First-principles data

Formula & Symmetry & System & measured & Theory & Result \\
\hline
ordered Sc$_{0.5}$In$_{0.5}$N & P4/mmm & under 3 GPa & - & DFT (PBEsol) & unit cell dimension a 3.205 Å; length of lattice vector c 4.582 Å; density ρ 6.627 g/cm³; mean distance to the closest neighbouring atom 2.266 Å; min. N–1NN distance 2.266 Å; largest N–ligand distance in the first coordination shell 2.291 Å \\
zinc-blende boron phosphide & - & under 4 GPa & BP (cubic, F-43m) at ambient pressure: density = 2.97 g/cm³ (theoretical density); BP (zincblende, F-43m) at ambient pressure: a = 4.54 Å (298 K) & DFT (PBEsol) & unit cell dimension a 4.487 Å; density ρ 3.072 g/cm³; mean distance to the closest neighbouring atom 1.943 Å; min. P–1NN distance 1.943 Å; largest P–ligand distance in the first coordination shell 1.943 Å; relative volume change -2.240 % \\
HfTiNbN$_3$ & I4mm & - & - & r2SCAN meta-GGA & unit cell dimension a 3.109 Å; length of lattice vector c 13.37 Å; density ρ 9.288 g/cm³; mean distance to the closest neighbouring atom 2.141 Å \\
L10 PtZn & P4/mmm & under 7.5 GPa & PtZn (P4/mmm) at ambient pressure: a = 2.864, c = 3.51 Å (diffraction) & DFT (PBEsol) & unit cell dimension a 2.811 Å; length of lattice vector c 3.422 Å; density ρ 15.99 g/cm³; mean distance to the closest neighbouring atom 2.623 Å; min. Zn–1NN distance 2.623 Å; largest Zn–ligand distance in the first coordination shell 2.811 Å \\
antiperovskite K$_3$OI & - & under 4 GPa & K3OI (Pm-3m) at ambient pressure: a = 5.283 Å (diffraction structure determination) & DFT (PBEsol) & unit cell dimension a 5.033 Å; density ρ 3.389 g/cm³; mean distance to the closest neighbouring atom 2.725 Å; min. I–1NN distance 3.559 Å; largest I–ligand distance in the first coordination shell 3.559 Å; relative volume change -12.81 % \\
MoVC$_2$ & P$\bar{3}$m1 & - & - & DFT (PBEsol) & unit cell dimension a 2.868 Å; length of lattice vector c 5.451 Å; density ρ 7.308 g/cm³; mean distance to the closest neighbouring atom 2.125 Å \\
hexagonal tantalum diboride & - & uniaxial strain ∥ [11$\bar{2}$0]: -3.6% & unstrained TaB2 (AlB2 type, P6/mmm): a = 3.078, c = 3.265 Å, density = 12.6 g/cm³ (X-ray) & DFT (PBEsol) & unit cell dimension a 3.066 Å; length of lattice vector c 3.337 Å; density ρ 12.64 g/cm³; mean distance to the closest neighbouring atom 1.960 Å; min. Ta–1NN distance 2.406 Å; largest Ta–ligand distance in the first coordination shell 2.446 Å \\
L12 Pt$_3$Sn & - & under 9 GPa & Pt3Sn (Pm-3m) at ambient pressure: a = 4 Å (diffraction) & DFT (PBEsol) & unit cell dimension a 3.959 Å; density ρ 18.83 g/cm³; mean distance to the closest neighbouring atom 2.800 Å; min. Sn–1NN distance 2.800 Å; largest Sn–ligand distance in the first coordination shell 2.800 Å; relative volume change -3.484 % \\
BaMg$_2$As$_2$ & C2/m & - & - & DFT (PBEsol) & unit cell dimension a 7.728 Å; b 4.467 Å; length of lattice vector c 7.654 Å; density ρ 4.220 g/cm³; mean distance to the closest neighbouring atom 2.822 Å; mean As–neighbor distance (4 nearest neighbors) 2.704 Å \\
ordered Ta$_{0.5}$Nb$_{0.5}$N & Pmm2 & - & - & r2SCAN meta-GGA & unit cell dimension a 2.880 Å; b 2.945 Å; length of lattice vector c 5.101 Å; density ρ 11.58 g/cm³; mean distance to the closest neighbouring atom 2.217 Å \\
Cu3Au-type PtCu$_3$ & - & under 1.5 GPa & PtCu3 (cubic, Pm-3m) at ambient pressure: a = 3.717 Å & DFT (PBEsol) & unit cell dimension a 3.660 Å; density ρ 13.06 g/cm³; mean distance to the closest neighbouring atom 2.588 Å; min. Pt–1NN distance 2.588 Å; largest Pt–ligand distance in the first coordination shell 2.588 Å; relative volume change -0.731 % \\
RbYS$_2$ & R$\bar{3}$m & - & a = 4.044, c = 22.827 Å (302 K, diffraction) & DFT (PBEsol) & unit cell dimension a 4.017 Å; length of lattice vector c 22.66 Å; density ρ 3.753 g/cm³; mean distance to the closest neighbouring atom 2.876 Å; min. S–1NN distance 2.743 Å; largest S–ligand distance in the first coordination shell 2.743 Å \\
Na$_2$O (sodium oxide) & Fm$\bar{3}$m & under 10 GPa & Na2O (Fm-3m) at ambient pressure: density = 2.36 g/cm³; Na2O (fcc, Fm-3m) at ambient pressure: a = 5.56 Å (298 K) & DFT (PBEsol) & unit cell dimension a 5.273 Å; density ρ 2.808 g/cm³; mean distance to the closest neighbouring atom 2.283 Å; min. Na–1NN distance 2.283 Å; largest Na–ligand distance in the first coordination shell 2.283 Å; relative volume change -13.78 % \\
galena (lead sulfide) & Fm$\bar{3}$m & - & a = 5.93 Å (rock salt, 298 K), density = 7.6 g/cm³ (galena) & DFT (PBEsol) & unit cell dimension a 5.903 Å; density ρ 7.727 g/cm³; mean distance to the closest neighbouring atom 2.951 Å; min. S–1NN distance 2.951 Å; largest S–ligand distance in the first coordination shell 2.951 Å \\
half-Heusler HfNiSi & - & under 4 GPa & - & DFT (PBEsol) & unit cell dimension a 5.677 Å; density ρ 9.629 g/cm³; mean distance to the closest neighbouring atom 2.458 Å; min. Hf–1NN distance 2.458 Å; largest Hf–ligand distance in the first coordination shell 2.458 Å; relative volume change -2.242 % \\
TiSiC$_2$ & R3m & - & - & DFT (PBEsol) & unit cell dimension a 3.173 Å; length of lattice vector c 16.00 Å; density ρ 3.568 g/cm³; mean distance to the closest neighbouring atom 1.930 Å; min. C–1NN distance 1.903 Å; largest C–ligand distance in the first coordination shell 2.070 Å \\
Pt2CuAl & P4/mmm & - & - & r2SCAN meta-GGA & unit cell dimension a 3.970 Å; length of lattice vector c 3.494 Å; density ρ 14.50 g/cm³; mean distance to the closest neighbouring atom 2.644 Å \\
delafossite copper indium oxide & R$\bar{3}$m & - & a = 3.29, c = 17.39 Å (3-layer polytype, powder) & DFT (PBEsol) & unit cell dimension a 3.310 Å; length of lattice vector c 17.31 Å; density ρ 6.381 g/cm³; mean distance to the closest neighbouring atom 1.915 Å; mean In–neighbor distance (6 nearest neighbors) 2.185 Å \\
InP (indium phosphide) & - & under 2 GPa & InP (F-43m) at ambient pressure: density = 4.787 g/cm³ (300 K); InP (zincblende, F-43m) at ambient pressure: a = 5.869 Å (table headed low temperature) & DFT (PBEsol) & unit cell dimension a 5.827 Å; density ρ 4.896 g/cm³; mean distance to the closest neighbouring atom 2.523 Å; min. P–1NN distance 2.523 Å; largest P–ligand distance in the first coordination shell 2.523 Å; relative volume change -2.768 % \\
TiAl2 & I4/mmm & - & TiAl2 (I41/amd): density = 3.512 g/cm³ (X-ray density) & DFT (PBEsol) & unit cell dimension a 2.859 Å; length of lattice vector c 11.66 Å; density ρ 3.548 g/cm³; mean distance to the closest neighbouring atom 2.782 Å \\
BaMg$_2$Sb$_2$ & P$\bar{3}$m1 & - & a = 4.77, c = 8.1 Å (Al2CaSi2 type, X-ray diffraction), density = 4.47 g/cm³ (Al2CaSi2 type, X-ray density) & DFT (PBEsol) & unit cell dimension a 4.762 Å; length of lattice vector c 8.058 Å; density ρ 4.506 g/cm³; mean distance to the closest neighbouring atom 3.008 Å; min. Sb–1NN distance 2.890 Å; largest Sb–ligand distance in the first coordination shell 2.901 Å \\
InAlPAs & Pmm2 & biaxial ε$_∥$ = -0.5%, (001) plane & - & DFT (PBEsol) & unit cell dimension a 4.045 Å; b 4.071 Å; length of lattice vector c 5.800 Å; density ρ 4.306 g/cm³; mean distance to the closest neighbouring atom 2.446 Å; min. Al–1NN distance 2.395 Å \\
MgZn$_2$O$_3$ & P3m1 & uniaxial strain ∥ [0001]: +1% & - & DFT (PBEsol) & unit cell dimension a 3.217 Å; length of lattice vector c 7.936 Å; density ρ 4.740 g/cm³; mean distance to the closest neighbouring atom 1.971 Å; min. Mg–1NN distance 1.963 Å; largest Mg–ligand distance in the first coordination shell 1.983 Å \\
GaBAsSb & R3m & - & - & DFT (PBEsol) & unit cell dimension a 3.836 Å; length of lattice vector c 19.06 Å; density ρ 5.684 g/cm³; mean distance to the closest neighbouring atom 2.221 Å; min. Sb–1NN distance 2.332 Å; largest Sb–ligand distance in the first coordination shell 2.631 Å \\